{"compound": "Ni6Pt5Co", "space_group": "Immm, No. 71", "method": "GGA-PBEsol", "average volume per atom [A^3/atom]": 12.5}
{"compound": "Y2La9Ca", "space_group": "P4/mmm, No. 123", "method": "GGA-PBEsol", "density of states within about 0.4 eV of the Fermi energy [states/eV per atom]": 1.479}
{"compound": "CdCu2SiS3Se", "space_group": "Cm, No. 8", "system": "Cl on the S site (site 1 of 2), 1 in every 12 substituted", "method": "HSE", "calculated maximum bandgap in the neighbourhood of the Fermi energy [eV]": 1.726, "calculated E_gap (HOMO-LUMO) [eV]": 0.000}
{"compound": "WTaSi", "system": "thin film exposing the (010) face, ~9 Å slab cut parallel to {100} of the tetragonal parent structure, with Mo occupying the outermost Ta sites", "method": "GGA-PBEsol", "electron work function [eV]": 4.21}
{"compound": "Pd5Ag3", "space_group": "Cmmm", "method": "r²SCAN+rVV10", "average volume per atom [A^3/atom]": 15.5}
{"compound": "VNbHf2N4", "space_group": "Cm, No. 8", "system": "(010) slab, 4.7-Å-thick slab", "method": "GGA-PBEsol", "surface formation energy [J m-2]": 2.82}
{"compound": "NbTiGe", "space_group": "P4/nmm, No. 129", "system": "Mn on the Ti site, 1 in every 8 substituted", "method": "GGA-PBEsol", "substitution energy E_sub [eV]": 0.44}
{"compound": "ZrFeRhGa", "space_group": "F-43m", "system": "(110) surface, 4.3 Å film", "method": "r²SCAN+SOC", "density of states within about 0.2 eV of the Fermi energy [states/eV per atom]": 0.652, "highest spin moment of any atom [μ_B]": 2.552, "largest single-atom μ_orb (magnitude) [μ_B]": 0.048}
{"compound": "Al3N2As", "space_group": "P63mc", "system": "Zn substituting for Al (next to 4 N), 1 in 24", "method": "LDA", "remark": "doubtful: it includes the strain energy of another functional's geometry", "substitution energy E_sub [eV]": 0.72}
{"compound": "In2RhIr", "space_group": "P4/mmm, No. 123", "method": "r²SCAN", "a-axis length [Å]": 4.591, "c [Å]": 3.151}
{"compound": "Ru4Co", "system": "(0001) film, about 11 Å thick ({111} on the underlying cubic axes), with Cu for the outermost Ru", "method": "LDA", "remark": "doubtful", "electron work function [eV]": 5.12}
{"compound": "CuSO4", "space_group": "P-42c", "system": "(101) surface, 11.8 Å film", "method": "HSE", "ionization potential (IP) [eV]": 9.14}
{"compound": "Ga3Pd2RhMg3", "space_group": "P-62m, No. 189", "system": "Ca on the Mg site, 1 in every 9 substituted", "method": "r²SCAN+SOC", "remark": "doubtful: it includes the strain energy of another functional's geometry", "substitution energy E_sub [eV]": -0.12}
{"compound": "SnTi2N", "system": "thin film exposing the (11-20) face, thickness ≈ 8 Å, indices referred to the ordered cell", "method": "HSE", "density of states within about 0.2 eV of the Fermi energy [states/eV per atom]": 0.361}
{"compound": "In7Pd2Ca", "space_group": "I4/mmm, No. 139", "system": "(100) slab, 9.2-Å-thick slab", "method": "GGA-PBEsol", "remark": "doubtful", "density of states within about 0.2 eV of the Fermi energy [states/eV per atom]": 0.618}
{"compound": "EuHg3", "space_group": "P63/mmc", "method": "PET-OMat-S (machine-learned potential)", "remark": "not the ground state", "average volume per atom [A^3/atom]": 26.8}
{"compound": "ZnTa2Ti2", "space_group": "Fmmm, No. 69", "system": "(010) slab, 8.7-Å-thick slab", "method": "LDA", "remark": "doubtful: it includes the strain energy of another functional's geometry", "surface formation energy [J m-2]": 2.35}
{"compound": "TlBeBr3", "space_group": "C2/m, No. 12", "method": "HISS+SOC", "calculated bandgap energy [eV]": 4.57}
{"compound": "SrO (strontium oxide)", "space_group": "P6_3/mmc, No. 194", "method": "rigid-ion Morse (force field)", "average volume per atom [A^3/atom]": 21.0, "experimental value": "SrO (Fm-3m): volume 17.01 Å³/atom (diffraction)"}
{"compound": "tetragonal double perovskite barium yttrium tantalate", "system": "(100) slab, 8.9-Å-thick slab", "method": "HSE", "ionization potential (IP) [eV]": 6.44}
{"compound": "D03 Fe3Ge", "system": "In on the Fe site (next to 4 Fe and 4 Ge), with 8.33% indium", "method": "PBEsol+DMFT", "largest persistent d-electron local moment in the paramagnet [μ_B]": 2.317, "largest instantaneous d-shell moment m_inst [μ_B]": 2.574}
{"compound": "NbHf4C5", "space_group": "R-3m, No. 166", "system": "B on the C site (site 3 of 3), 1 in every 20 substituted", "method": "mBEEF", "density of states within about 0.4 eV of the Fermi energy [states/eV per atom]": 0.191}
{"compound": "PdSrP", "space_group": "P2_13, No. 198", "system": "(001) slab, 12.7-Å-thick slab", "method": "GGA-PBEsol", "density of states within about 0.2 eV of the Fermi energy [states/eV per atom]": 0.405}
{"compound": "α-Sn", "space_group": "Fd-3m", "system": "Pb substituting for Sn, 1 in 32", "method": "r²SCAN", "a-axis length [Å]": 6.579, "average distance from the dopant site to its 4 nearest neighbors [Å]": 2.901, "volume change per atom [%]": 0.532}
{"compound": "Ir2Si", "space_group": "Pnma, No. 62", "system": "(100) slab, 10.5-Å-thick slab", "method": "GGA-PBEsol", "surface formation energy [J m-2]": 2.72}
{"compound": "Pt3RhRu4", "space_group": "P4mm, No. 99", "system": "(110) slab, 3.8-Å-thick slab", "method": "r²SCAN", "surface formation energy [J m-2]": 2.62}
{"compound": "CoNi2", "system": "(001) film, about 10 Å thick", "method": "HSE", "remark": "doubtful", "electron spin polarization in an energy window around EF [%]": -43.60}
{"compound": "Zr2Sc2O7", "space_group": "C2/m, No. 12", "system": "(010) slab, 8.9-Å-thick slab", "method": "HSE12", "ionization potential (IP) [eV]": 8.22}
{"compound": "Hf2Zr3Rh3", "space_group": "Immm", "method": "MS-PBEl", "density of states within about 0.2 eV of the Fermi energy [states/eV per atom]": 0.870}
{"compound": "LaBa3O4", "space_group": "C2/m, No. 12", "system": "(010) slab, 9.4-Å-thick slab", "method": "GGA-PBEsol", "electron work function [eV]": 2.39}
{"compound": "Zn5MgS5Te", "space_group": "P3m1, No. 156", "system": "neutral Zn vacancy (site 2 of 5), calculated in a cell of 48 atoms", "method": "r²SCAN", "remark": "doubtful", "calculated maximum bandgap in the neighbourhood of the Fermi energy [eV]": 1.774}
{"compound": "ZrS2 (zirconium disulfide)", "space_group": "R-3m, No. 166", "system": "isolated sheet, number of layers: 3", "method": "HSE06+D3", "ionization potential (IP) [eV]": 7.05, "experimental value": "ZrS2 (P-3m1): ionisation energy 6.9 eV (single crystal, (001) face, photoemission threshold)"}